DFT-PBEsol run on MgGeO3 (R-3), on the lattice of MgTiO3 finished: computed electronic band gap = 3.16 eV [experiment: unstrained MgGeO3 (Pbca): optical gap 5.68 eV (polycrystal, 295 K, diffuse reflectance)]
rSCAN run on O6SnSr2Ti (P4/mmm), at the lattice parameters of Ba2SnTiO6 finished: computed electronic band gap = 2.05 eV
DFT (r2SCAN) run on cubic perovskite cesium lead bromide, under uniaxial strain of +3% in the [110] direction, other dimensions fixed finished: computed electronic band gap = 2.07 eV
DFT-PBE run on Cu3InO2 (P2), ε_biax = +3.6% in the (001) plane, all other strains zero finished: computed electronic band gap = 0.20 eV
PBE0@PBE run on Cd4SeTe5Zn2 (Pmm2) finished: computed electronic band gap = 2.22 eV
PBE0@PBE run on perovskite cadmium metastannate finished: computed electronic band gap = 2.85 eV [experiment: optical gap 3.0 eV (at an unstated temperature)]
hybrid DFT (HSE06) run on BiKMg (P4/nmm) finished: computed electronic band gap = 1.09 eV [experiment: band gap 0.02 eV (single crystal, 5.2 K, scanning tunnelling spectroscopy)]
hybrid DFT (HSE06) run on Cs2SnI6 (cesium tin(IV) iodide) (Fm-3m), +1% strain applied along the [001] axis finished: computed electronic band gap = 0.70 eV